First-principles data

PBEsol+SOC gives Gd2Mn2O7 in C2/m a largest local spin magnetic moment μ_spin of 6.782 μB and a maximum absolute site-resolved orbital moment m_orb of 0.022 μB.
PBEsol predicts that Ta2Co2AlSb in I-42d has a harmonic mean of the directional hole effective masses of 0.589 m_0.
MACE-MPA-0 (machine-learned potential) gives cesium tetrabromomanganate(II) (Cs2MnBr4) in I4/mmm (remark: not the ground state) a GH of 5.36 GPa, a Hill-averaged Young's modulus of 12.80 GPa, a C11 of 21.16 GPa, a C12 of 4.29 GPa, a C13 of 2.73 GPa and a C33 of 8.05 GPa.
PBEsol gives bcc thallium metal a unit cell dimension a of 3.848 Å, a ρ_calc of 11.91 g/cm³ and an average distance from each atom to its closest neighbor of 3.333 Å. Measurements on it find a = 3.879 Å (β (bcc, W type), phase stable above 503 K) and a density of 11.54 g/cm³ (β).
r2SCAN+rVV10 gives AuAgIn2 in P3m1 a density of states within about 0.2 eV of the Fermi energy of 0.371 states/eV per atom and a Fermi-surface average of vF of 8.450 10⁵ m/s.
PBEsol predicts that Co3Si in Pm-3m has a net spin moment of 0.27 μB per atom.
PBEsol predicts that Pt4Ni5 in C2/m (no spin) has an atomic volume of 12.5 Å³/atom.
rev-vdW-DF2 predicts that germanium monosulfide (GeS) in P4/nmm has a computed band gap of 0.42 eV. Experimentally, GeS (phase not stated) has a band gap of 1.65 eV (indirect, bulk).
PBEsol gives TiTaMoCo in Imm2 a density of states within about 0.2 eV of the Fermi energy of 1.109 states/eV per atom, a Fermi-surface average of vF of 2.775 10⁵ m/s, a spin polarization around the Fermi energy of 7.22 %, a GH of 66.41 GPa, a Hill-averaged Young's modulus of 179.8 GPa and a largest local spin magnetic moment μ_spin of 0.331 μB.
LAK predicts that Sr2Pd3CuBi4 in P-4m2 (-2.4% uniaxial strain parallel to [100]) has a density of states within about 0.2 eV of the Fermi energy of 0.434 states/eV per atom.
OFR2 predicts that NbRu8 in I4/mmm has an atomic volume of 13.9 Å³/atom.
GLLB-SC gives Rb2TeBr2Cl2I2 in C2/m (-1.5% uniaxial strain parallel to [010]) (remark: doubtful) a CBM effective mass of 0.69 m_0.
PBEsol gives MgNa2SnS4 in P-42m (constrained to the MgAg2SnS4 lattice) (remark: doubtful: two programs disagree under PBEsol) a harmonic mean of the directional hole effective masses of 1.740 m_0.
PBEsol gives Cu3AuS2 in R32 a harmonic mean of the directional hole effective masses of 1.200 m_0.
MACE-MPA-0+D3(BJ) (machine-learned potential) predicts that Pt3SSe5 in P31m (remark: doubtful: it relaxed to a cell whose proportions differ from the given one's by over 8%) has a C44 of 41.37 GPa and a VRH Poisson's ratio of 0.279.
rev-vdW-DF2 predicts that MoSiO2 in P3m1 (under 1 GPa pressure) has an atomic volume of 11.4 Å³/atom.
MACE-MPA-0 (machine-learned potential) predicts that TaTiNbW4Cr in R-3m (ordered, space group R-3m, 100% unlike pairs) has a bulk modulus of 249 GPa.
PBEsol gives rock-salt rubidium fluoride in Fm-3m an ε(0) of 7.0. In experiments on it, the static permittivity is 5.99 (4.2 K).
AM05 predicts that Rb2SCl4 in I4/mmm has a ΔEf of -1.30 eV atom⁻¹.
PBEsol predicts that Pt3Ni5Ge3Si5 in Cm (under 9 GPa pressure) has a computed band gap of 0.00 eV.
LAK predicts that HfSi4C3Ge2 in Imm2 (remark: doubtful: it includes the strain energy of another functional's geometry) has a ΔEf of 0.20 eV atom⁻¹.
PBEsol+U predicts that Rb2VF4 in I4/mmm (collinear up-up-down state) has a net spin moment of 0.14 μB per atom.
r2SCAN predicts that In2AlSe4 in I-42m has a density of states within about 0.4 eV of the Fermi energy of 0.291 states/eV per atom.
SOGGA gives CoIr6Al in P4/mmm a density of states within about 0.4 eV of the Fermi energy of 0.817 states/eV per atom.